Computed values

rhombohedral AlIr in R-3m, (11-20) slab, 4.2 Å thick film; DFT-LDA (remark: doubtful); D(E) averaged from about 0.2 eV below to about 0.2 eV above EF 1.125 states/eV per atom
hexagonal LaNiZn in P-62m, (10-10) slab, 12.6 Å thick film; DFT (PBE); E_surf 1.13 J/m²
HfZrSe4 in P21/m, sheet, 2 layers; PBE+D3(BJ); cleavage energy Ecl 0.47 J/m²
trigonal SrZn2Sb2 in P-3m1, (11-20) slab, 6.8 Å thick film; DFT (PBEsol); conduction band minimum below the vacuum level 3.30 eV
orthorhombic WMo in Ama2; MS2 (remark: doubtful: it includes the strain energy of another functional's geometry); formation enthalpy 0.12 eV/atom
rhombohedral CdZnSe2 in R3m, (11-20) slab, 6.2 Å thick film; r2SCAN meta-GGA; average nearest-neighbor distance 2.460 Å; film thickness measured between the outermost atomic centers 4.657 Å; minimum atomic pair distance r_min 2.385 Å
tetragonal perovskite SRO in I4/mcm; HSEsol; largest local spin magnetic moment μ_spin 1.129 μ_B [expt.: SrRuO3 (Pnma): ordered moment = 1.4 μB (for Ru, neutron powder diffraction)]
rhombohedral bismuth(III) telluride in R-3m, two-dimensional crystal, 2 monolayers; HSE06 hybrid DFT; calculated smallest direct gap 0.896 eV [expt.: bulk Bi2Te3 (R-3m): smallest direct gap = 0.18 eV]
NiAs-type nickel(II) telluride in P6_3/mmc, neutral interstitial B atom, 32-atom simulation cell, +0.5% equibiaxial strain parallel to (0001); optB86b-vdW; D(E) averaged from about 0.4 eV below to about 0.4 eV above EF 0.596 states/eV per atom
3R-molybdenum disulphide, two-dimensional crystal, 1L; r2SCAN meta-GGA; conduction band minimum below the vacuum level 4.20 eV [expt.: MoS2 (P63/mmc): electron affinity = 4 eV]
tetragonal HZO in I4_1/a, (1 1 0) slab, 7.1 Å thick film; PET-OMat-S+D3(BJ) (machine-learned potential); E_surf 1.36 J/m²
Eu2AgCuP2 in P-6m2, neutral Cu vacancy, 24-atom cell, from the pure elements; PET-OMat-S (machine-learned potential); E_f 0.10 eV
monoclinic IrPtSi2 in P2_1/m, (0 1 0) slab, 7.1 Å thick film; DFT (PBEsol); work function 4.95 eV
tetragonal Pb4TeSSe2 in P4mm, (1 1 0) slab, 6.1 Å thick film; DFT (PBEsol); ionization energy 4.38 eV
GeSSe in P3m1, sheet, 1 layer; r2SCAN+D3(BJ); calculated band gap 0.40 eV
low cristobalite (silicon dioxide); DFT (PBEsol); static k value 4.0 [expt.: static permittivity = 3.81 (cristobalite, ceramic, microwave frequency)]
monoclinic GeSi2N4 in P2_1/m; PET-OMAD-S (machine-learned potential); average volume per atom 11.1 Å³ per atom
orthorhombic Mn2FeSn in Ama2, (1 0 0) slab, 8.6 Å thick film; DFT (PBE); calculated band gap 0.00 eV
beta-Bi2Pd, neutral Bi-on-Pd antisite, supercell of 27 atoms; DFT-LDA; D(E) averaged from about 0.4 eV below to about 0.4 eV above EF 0.429 states/eV per atom
tetragonal Ga3As2Sb in I-4m2, (1 0 0) slab, 10.3 Å thick film; r2SCAN meta-GGA; ionization energy 4.85 eV
orthorhombic SiGe in Pmma; HSE03; calculated band gap 0.79 eV [expt.: Si0.5Ge0.5 (alloy, amorphous): optical gap = 1.43 eV (film, hydrogenated a-Si,Ge:H, about 50 at.% Ge, magnetron sputtered, Tauc plot)]
tetragonal ScSn2 in I4_1/amd, Sc-site Hf, 25% Hf doping; DFT (PBE); D(E) averaged from about 0.4 eV below to about 0.4 eV above EF 0.444 states/eV per atom
SnMgTiTe4, Sn-site Au in a sheet, substitution level 1/4; DFT (PBE); ΔE_sub 0.66 eV
trigonal dichromium carbide in P-3m1, (10-10) slab, 4.9 Å thick film; DFT (PBE) (remark: doubtful); work function 3.41 eV